Simulation summary

crystal & space group & system & experiment & method & remark & result \\
\hline
SnCd2SSe2 & P3m1, #156 & - & - & DFT (r2SCAN) & without LO-TO splitting & maximum zone-center phonon frequency (no LO-TO splitting) 213 cm^-1 \\
LaAsO3 & R3m, #160 & - & - & SevenNet-0+D3(BJ) (machine-learned potential) & - & G_Hill 11.74 GPa; Hill-averaged Young's modulus 32.49 GPa; elastic constant C11 100.0 GPa; elastic constant C12 72.74 GPa; elastic constant C13 36.79 GPa; elastic constant C33 34.55 GPa \\
YTaB4 & P6/mmm, #191 & - & - & DFT (r2SCAN) & - & ρ0λ along c 27.74 10⁻¹⁶ Ω m² \\
Al5As2Sb3 & R-3m & -3% biaxial strain in the (11-20) plane & - & DFT (PBEsol) & - & lowest zone-center optical phonon frequency (negative if imaginary) 49.18 cm^-1 \\
InB3Sb2As2 & Amm2, #38 & - & - & AM05 & - & volume 19.6 A^3/atom \\
Zr4PdZn & P4/mmm & - & - & DFT (PBEsol) & - & resistivity–mean free path product in the basal plane 11.85 10⁻¹⁶ Ω m²; ρ0λ along c 21.02 10⁻¹⁶ Ω m²; Hill-averaged Poisson ratio 0.325; vL (polycrystal) 4.910 km s⁻¹; vt (polycrystal) 2.501 km s⁻¹; Debye temperature derived from elastic moduli 310.1 K \\
TaAlCu4 & F-43m, #216 & - & - & EAM (force field) & - & vL (polycrystal) 4.343 km s⁻¹; vt (polycrystal) 2.295 km s⁻¹; Debye temperature derived from elastic moduli 320.3 K \\
Cd2HgZnSe3S & Pmm2, #25 & (001)-plane biaxial strain: +2.4% & - & DFT (PBEsol) & - & lowest zone-center optical phonon frequency (negative if imaginary) 27.71 cm^-1 \\
Ti6PdSb & Pm-3 & - & - & DFT (PBEsol) & - & room-temperature resistivity 74.4 uOhm cm \\
KBrF2 & P63/mmc, #194 & - & - & PET-MAD-S 1.6 (machine-learned potential) & without LO-TO splitting & maximum zone-center phonon frequency (no LO-TO splitting) 490 cm^-1 \\
InP & - & +0.8% axial strain in the [110] direction & unstrained InP (F-43m): volume 25.41 Å³/atom (diffraction) & OFR2 & - & volume 25.5 A^3/atom \\
Ti4Si3C & Pm-3m, #221 & - & - & DFT (PBEsol) & - & vt (polycrystal) 3.450 km s⁻¹; Debye temperature derived from elastic moduli 473.4 K \\
SrRhAl6 & P4/mmm, #123 & - & - & DFT (r2SCAN) & - & volume 19.7 A^3/atom \\
Mg2CdZnO4 & R-3m, #166 & - & - & DFT (LDA) & - & volume 10.0 A^3/atom \\
Ba2SeH2 & I4/mmm, #139 & (100)-plane biaxial strain: +0.5% & - & DFT (r2SCAN) & - & lowest zone-center optical phonon frequency (negative if imaginary) 71.05 cm^-1 \\
zinc blende GaN & - & external pressure of 6 GPa & GaN (P63mc) at ambient pressure: volume 11.52 Å³/atom (diffraction) & DFT (PBEsol) & - & volume 11.0 A^3/atom \\
ordered Ta0.5Nb0.5Co3 & P4/mmm, #123 & - & - & DFT (LDA) & - & volume 11.3 A^3/atom \\
Ca3Lu4O9 & R32, #155 & - & - & hybrid DFT (HSE06) & - & calculated minimum vertical band gap 5.087 eV \\
AgTaO3 & R-3 & - & AgTaO3 (R3c): volume 12.10 Å³/atom (diffraction) & PET-OMat-S (machine-learned potential) & - & volume 14.1 A^3/atom \\
FePd3 & I4/mmm, #139 & - & - & HISS & - & volume 14.5 A^3/atom \\
Mg5Pd & P-62m, #189 & - & - & hybrid DFT (HSE06) & without LO-TO splitting & maximum zone-center phonon frequency (no LO-TO splitting) 301 cm^-1 \\
Hf2NiSi2 & Immm & - & - & hybrid DFT (HSE06) & - & heat of formation -0.89 eV/atom \\
anti-NiAs-type NbN & - & +1.5% axial strain in the [1-100] direction & unstrained NbN (phase not stated): band gap 0 eV (a metal, no gap) & HISS & - & calculated band-gap energy 0.00 eV \\
CaZnGa2Al & I-4m2, #119 & (001)-plane biaxial strain: -1.5% & - & DFT (r2SCAN) & - & lowest zone-center optical phonon frequency (negative if imaginary) 97.01 cm^-1 \\